First-principles data

When an atomically thin sheet of ordered Hf0.75Ti0.25S2 (P-3m1, No. 164) (2L) is calculated with PBE+D3(BJ), the VBM depth below vacuum is 6.2 eV.

We ran PET-OMat-S (machine-learned potential) on CoCuAl (I4mm, No. 107) and found that its Hill shear modulus is 68.02 GPa, its polycrystalline Young's modulus (Hill) is 177.6 GPa, its second-order elastic constant C11 is 202.3 GPa, its second-order elastic constant C12 is 127.9 GPa, its second-order elastic constant C13 is 132.9 GPa and its second-order elastic constant C33 is 179.8 GPa.

When the WC-type niobium nitride(11-20) surface (film thickness 4.4 Å) is calculated with PET-MAD-S 1.6 (machine-learned potential), the surface energy γ is 3.2 J m-2.

We ran HSE06@PBE on SnGeO4 (Cmmm) and found that its computed smallest direct gap is 2.765 eV.

We ran DFT-r2SCAN on the monoclinic InGaO3(001) surface (film thickness 5.9 Å) and found that its E_vac − E_CBM is 5.6 eV.

When a substitutional niobium impurity in body-centered cubic tantalum (sublattice concentration 1/32) is calculated with DFT-PBE, the lattice parameter a is 3.320 angstrom, the average distance from the dopant site to its 8 nearest neighbors is 2.864 angstrom and the volume change per atom is -0.056 %.

When a sheet of Ge2PBr (Pmn21) (2 layers) is calculated with HSE06@PBE, the E_vac − E_CBM is 4.1 eV.

When ordered Ge0.5Si0.5O2 (C2, No. 5) is calculated with SevenNet-l3i5+D3(BJ) (machine-learned potential), the formation energy is -2.2 eV atom⁻¹.

We ran r2SCAN+D3(BJ) on an atomically thin sheet of ordered GaSe0.25S0.75 (Cm, No. 8) (2L) and found that its computed bandgap is 2.4 eV.

We ran vdW-DF-C09 on ordered BaZr0.5Ti0.5O3 (P4mm, No. 99) and found that its formation energy is -3.6 eV atom⁻¹.

When zinc replacing silicon (next to 1 Mo, 5 Pt and 2 Si) in MoPt2Si3 (Pmc21, No. 26) (sublattice concentration 1/12) is calculated with DFT-PBEsol, the lattice parameter a is 3.470 angstrom, the b is 9.209 angstrom, the length of lattice vector c is 5.474 angstrom, the average distance from the dopant site to its 8 nearest neighbors is 2.623 angstrom and the volume change per atom is 0.259 %.

We ran WC on the ordered Mg0.25Cd0.25Zn0.5Te(010) surface (Cm, No. 8) (film thickness 4.5 Å) and found that its VBM depth below vacuum is 5.6 eV.

We ran PBE+D3(BJ) on Pt3Se5S (R3, No. 146) and found that its formation energy is -0.4 eV atom⁻¹.

We ran DFT-PBEsol on an atomically thin sheet of HfSnSe2S2 and found that its mixing energy relative to isostructural HfSnSe4 and HfSnS4 sheets is 3.033 meV/atom.

When tellurium replacing phosphorus (site 2 of 3) in ordered AlP0.75As0.25 (R3m, No. 160) (sublattice concentration 1/12) is calculated with DFT-PBE (remark: doubtful: the moment doesn't fit the electron count, so bands are partly filled on this k-mesh), the net spin magnetic moment per cell is 0.629 μ_B and the maximum site-projected spin moment is 0.010 μ_B.

When the (110) surface of V (Im-3m) (4.2 Å film) is calculated with vdW-DF-C09, the D(E) averaged from about 0.2 eV below to about 0.2 eV above EF is 1.768 states/eV per atom.

We ran DFT-PBE on neutral niobium on the tungsten site in TiNbW2Al12 (I4/mmm, No. 139) (pure-element reservoirs, 32-atom supercell) (remark: doubtful: it includes the strain energy of another functional's geometry) and found that its E_form is -1.2 eV.

We ran HSE06@PBE on the ordered Na0.75Li0.25S(11-20) surface (P-6m2, No. 187) (film thickness 10.8 Å) and found that its computed bandgap is 2.2 eV.

When the AuIn4(110) surface (Ccce, No. 68) (film thickness 8.5 Å) is calculated with PET-OMat-S (machine-learned potential), the surface energy γ is 0.4 J m-2.

We ran r2SCAN+D3(BJ)-ATM on SbScSe2Te (R3m, No. 160) and found that its computed largest gap near EF is 0.657 eV and its computed highest occupied to lowest unoccupied eigenvalue gap is 0.657 eV.

When chlorine replacing oxygen (site 3 of 4) in Y-123 (YBa2Cu3O7) (7.14% Cl doping) is calculated with DFT (LDA) (remark: doubtful), the D(E) averaged from about 0.4 eV below to about 0.4 eV above EF is 0.352 states/eV per atom.

When KO3Br (R3m, No. 160) is calculated with PET-OMat-S (machine-learned potential), the cell volume per atom is 19 Å³ per atom. Experimentally, it has a volume of 16.95 Å³/atom (diffraction).

We ran WC on a neutral nitrogen monovacancy (next to 3 Ga and 1 In) in ordered In0.2Ga0.4Al0.4N (Cm, No. 8) (supercell size: 30 atoms) (remark: doubtful) and found that its net spin magnetic moment per cell is 0.938 μ_B.

We ran DFT-PBE on Fe substituting for Re in hexagonal ReB2 (P63/mmc) (1 in 8) and found that its D(E) averaged from about 0.4 eV below to about 0.4 eV above EF is 0.235 states/eV per atom.